According to GW (G₀W₀@LDA), InAl2As3 in P3m1 (-1% biaxial strain in the (0001) plane) has a calculated E_g of 1.2 eV.
At the LDA level, L12 Ni₃Ge in Pm-3m (using the Ni₃Si cell parameters) (remark: doubtful) shows a near-Fermi-level density of states (DOS, window half-width ≈ 0.2 eV) of 0.436 states/eV per atom.
According to MACE-MPA-0 (machine-learned potential), Mg₄VN₄ in P-43m (+2.4% isotropic strain within the (001) plane) has a V/N of 13 Å³ per atom.
As measured, unstrained Cu2O (Pn-3m) has a volume of 12.97 Å³/atom (diffraction). At the rigid-ion Morse (force field) level, cuprite (red copper oxide) (-1.5% isotropic strain within the (001) plane) shows a V/N of 13 Å³ per atom.
At the PBE level, IrNi3Si4 in Pm (-1% biaxial strain in the (100) plane) shows a lattice parameter along the a axis of 5.315 Å, a cell parameter along the b axis of 3.327 Å, a unit-cell parameter c of 5.775 Å, a volumetric mass density of 7.816 g/cm^3, a ⟨d_NN⟩ of 2.318 Å and a min. Ir–1NN distance of 2.361 Å.
Experimentally, GaN (P63mc) has a band gap of 3.4 eV (wurtzite, optical). At the r2SCAN+D3(BJ) level, wurtzite gallium mononitride in P6₃mc shows a calculated smallest direct gap of 2.369 eV.
According to Tersoff (force field), Si₂C₃ in R3m (pressure: 9 GPa) (remark: doubtful: it relaxed to a cell whose proportions differ from the given one's by over 8%) has a V/N of 10 Å³ per atom.
According to PBE+U, MgFe₃Ge₂O₈ in C2/m has a calculated E_CBM − E_VBM over the mesh k-points only (may exceed the true E_g, taken as 0 if below 0.1 eV) of 2.01 eV.
At the Stillinger-Weber (force field) level, CdZn₇S₆Te₂ in P3m1 (+0.5% isotropic strain within the (11-20) plane) shows a V/N of 23 Å³ per atom.
At the PBEsol level, CuAlNBr in I2₁2₁2₁ (remark: doubtful: the gap is so narrow that the bands may be inverted) shows a conduction-band effective mass of 0.27 m₀.
At the PET-OMat-S (machine-learned potential) level, Hf₃TiNb₂N₆ in C2/m (under uniaxial strain of +3% in the [001] direction) shows a V/N of 11 Å³ per atom.
According to r2SCAN, cubic perovskite CaHfO3 in Pm-3m has a V/N of 14 Å³ per atom.
Experiment gives unstrained BaAlBO3F2 (P63/m) a volume of 12.12 Å³/atom (diffraction). According to PET-OMAD-S+D3(BJ) (machine-learned potential), BaAlBO₃F₂ in P-62c (under uniaxial strain of +0.75% in the [0001] direction) has a V/N of 12 Å³ per atom.
According to PW91, ZrVF6 in Fm-3m has a maximum local spin moment of 2.398 μB.
At the HSE06 level, a sheet of GaSe shows a conduction band minimum below the vacuum level of 3.6 eV.
At the LDA+SOC level, titanium monoarsenide (TiAs) in P6₃/mmc (under uniaxial strain of -1.5% in the [1-100] direction) shows a calculated E_g of 0.0 eV.
According to LAK, TaNbN in Cm (-1.6% isotropic strain within the (001) plane) has a near-Fermi-level density of states (DOS, window half-width ≈ 0.2 eV) of 0.331 states/eV per atom.
According to r2SCAN+D3(BJ)-ATM, In3GaSe4 in Cm (+1.2% uniaxial strain along [010]) has a ΔE vs. the undeformed cell of 0.827 meV per atom and a stress along the uniaxial loading direction (positive for tension) of 0.764 GPa.
At the LDA level, MnFe2Pd4Ni5 in Pmm2 shows a magnetization M of 1.1 μ_B/atom.
According to PBEsol, SnSi₅Ge₅C in Pm (+2% strain along the [100] axis, no transverse cell relaxation) has a near-Fermi-level density of states (DOS, window half-width ≈ 0.4 eV) of 0.124 states/eV per atom, a ΔE vs. the undeformed cell of 3.406 meV per atom and a stress along the uniaxial loading direction (positive for tension) of 2.673 GPa.
At the PBEsol level, SrHfBi₂Sb₄ in P4/mmm (+2% isotropic strain within the (001) plane) shows an average of the two in-plane principal stresses (tension taken as positive) of 0.852 GPa.
At the PBE level, Mg₂AuAg in Fm-3m (+1.5% isotropic strain within the (111) plane) (remark: doubtful) shows a ΔE vs. the undeformed cell of 3.555 meV per atom.
At the PBE level, RhCo₂ in P-3m1 shows a V/N of 12 Å³ per atom.
When CdTe (F-43m) is measured, the bulk modulus is 42.4 GPa (cubic, 298 K). At the PBE+D3(BJ) level, zinc-blende cadmium(II) telluride in F-43m shows a B_0 of 40 GPa.
At the MACE-MPA-0 (machine-learned potential) level, Pb2HfTiO6 in P4/mmm shows a softest optical mode frequency at q = 0 (negative if unstable) of -200.7 cm⁻¹.
At the PET-MAD-S 1.6 (machine-learned potential) level, AuAlSn₂ in P-3m1 (remark: without LO-TO splitting) shows a top zone-centre optical mode of 286 cm⁻¹.
At the PBE level, epsilon-Hf₃N₂ (under uniaxial strain of +1% in the [0001] direction) shows a calculated E_g of 0.0 eV.
According to PBEsol+D3(BJ), SiCO4 in P2 has a hole conductivity effective mass (directional harmonic mean) of 3.944 m₀.
At the PET-MAD-S 1.6 (machine-learned potential) level, In₂NP in Pmc2₁ shows a B_0 of 92 GPa.
At the LDA level, TiSeTe in P6₃mc (using the MoSeTe cell parameters) shows a near-Fermi-level density of states (DOS, window half-width ≈ 0.2 eV) of 0.878 states/eV per atom.
At the PBEsol level, rock-salt sodium iodide (-0.5% isotropic strain within the (111) plane) shows a hole conductivity effective mass (directional harmonic mean) of 0.734 m₀, a ΔE vs. the undeformed cell of 0.146 meV per atom and an average of the two in-plane principal stresses (tension taken as positive) of -0.136 GPa.
According to PBE, CoCu in R-3m has a near-Fermi-level density of states (DOS, window half-width ≈ 0.2 eV) of 0.927 states/eV per atom, an average Fermi velocity of 3.615 10⁵ m/s, a spin polarization ratio near the Fermi energy of -63.72 %, a maximum local spin moment of 1.702 μB and a relative total energy (P2/m phase taken as zero) of 0.17 meV per atom.